First-principles data

## trigonal TaSi4C5 (space group #156)
PBEsol results
atomic volume: 11.1 Å³/atom

## rhombohedral ordered In0.4Ga0.2Al0.4As (space group #160), -1% equibiaxial strain in (11-20)
PBEsol results
atomic volume: 24.6 Å³/atom

## tetragonal SnHfPb2O6 (space group #123), external pressure of 2.5 GPa
PBE results
atomic volume: 14.0 Å³/atom

## hexagonal CrTa2N3 (space group #187), external pressure of 4 GPa
LDA results
remark: doubtful
atomic volume: 9.5 Å³/atom

## cubic InAuLi2 (space group #216)
PET-OMAD-S (machine-learned potential) results
atomic volume: 16.7 Å³/atom
observed: volume 16.90 Å³/atom (diffraction)

## tetragonal VW4N5 (space group #87), external pressure of 1.5 GPa
PBEsol results
atomic volume: 9.9 Å³/atom

## tetragonal Zn2ZrGe (space group #123)
PBEsol results
atomic volume: 16.1 Å³/atom

## SrAl4O7 (space group C2/c), -3.6% uniaxial strain along [100]
PBEsol results
atomic volume: 12.9 Å³/atom
observed: unstrained SrAl4O7 (C2/c): volume 13.03 Å³/atom (diffraction)

## orthorhombic MnCoCS (space group #31)
PBEsol results
atomic volume: 10.6 Å³/atom

## trigonal ordered Na0.5Li2.5Bi (space group #156)
PBEsol results
atomic volume: 22.4 Å³/atom

## GaBN2 (space group P-62m), at 2 GPa
LDA results
atomic volume: 10.4 Å³/atom

## antifluorite Mg2Sn (space group Fm-3m), at 3 GPa
r2SCAN results
atomic volume: 24.2 Å³/atom
observed: Mg2Sn (Fm-3m) at ambient pressure: volume 25.73 Å³/atom (diffraction)

## orthorhombic Sn2Ag3Cu3 (space group #25), +2% equibiaxial strain in (001)
PBEsol results
atomic volume: 16.4 Å³/atom

## fcc La
PBE results
atomic volume: 36.6 Å³/atom
observed: volume 37.30 Å³/atom (diffraction)

## trigonal Se (space group #154)
r2SCAN+D3(BJ) results
atomic volume: 27.0 Å³/atom
observed: volume 26.10 Å³/atom (diffraction)

## orthorhombic ordered K2LiAs0.5P0.5 (space group #38), -3% equibiaxial strain in (001)
optB88-vdW results
atomic volume: 28.1 Å³/atom

## rhombohedral Ga3Al4Sb5As2 (space group #160)
PET-OMat-S (machine-learned potential) results
atomic volume: 28.4 Å³/atom

## MgCr4O7 (space group C2/c)
PBE+U results
atomic volume: 13.5 Å³/atom

## hexagonal FeSe (space group #194)
CHGNet 0.3.0 (machine-learned potential) results
atomic volume: 16.0 Å³/atom
observed: volume 17.06 Å³/atom (diffraction)

## orthorhombic Ni2FeMn (space group #47), uniaxially strained by -1.2% along [001]
MEAM (force field) results
atomic volume: 11.5 Å³/atom

## rhombohedral ordered In0.5Al0.5 (space group #166)
PET-OMat-S (machine-learned potential) results
remark: doubtful: it relaxed to a cell whose proportions differ from the given one's by over 8%
atomic volume: 22.1 Å³/atom

## Li2TaNbO6 (space group R3)
PBE results
atomic volume: 10.9 Å³/atom

## SnSi2Ge3 (space group P3m1), +0.5% biaxial strain in the (0001) plane
r2SCAN results
atomic volume: 23.8 Å³/atom

## KScHf2O6 (space group Amm2), at 10 GPa
r2SCAN results
atomic volume: 12.9 Å³/atom